GGA-PBE gives zinc-blende aluminium arsenide (F-43m, No. 216) (+1.5% axial strain in the [001] direction) (remark: without LO-TO splitting) a top zone-centre optical mode of 346 1/cm. Experiment gives unstrained AlAs (zinc blende, F-43m) a highest zone-centre phonon of 363 cm⁻¹ (Raman).

PET-OMAD-S (machine-learned potential) gives InB2P3 (I-4m2, No. 119) (remark: without LO-TO splitting) a top zone-centre optical mode of 699 1/cm.

PET-MAD-S 1.6 (machine-learned potential) gives TiCuAl2 (P4/mmm, No. 123) (remark: without LO-TO splitting) a top zone-centre optical mode of 296 1/cm.

GGA-PBEsol predicts that ordered Ga0.5Al0.5Sb (P-4m2, No. 115) (remark: without LO-TO splitting) has a top zone-centre optical mode of 325 1/cm.